Simulation summary

r2SCAN meta-GGA run on Sr2Sn (Pnma) finished: lattice constant a = 8.463 Å, lattice constant b = 5.379 Å, lattice constant c = 10.10 Å, density = 4.248 g/cm³, mean distance to the nearest neighbour = 3.382 Å, shortest distance between two atoms = 3.333 Å; vs measured: a = 8.401, b = 5.378, c = 10.078 Å (diffraction, on the paper's own axes), density = 4.29 g/cm³ (NiSiTi type, X-ray diffraction)
DFT (PBEsol) run on Rb5CuSb2 (R-3m), Eu substituting for Rb (next to 8 Rb and 6 Sb), 1 in 20 finished: lattice constant a = 6.150 Å, lattice constant c = 28.87 Å, mean distance from the doped site to its 14 nearest neighbours = 4.071 Å, change in volume per atom = 2.011 %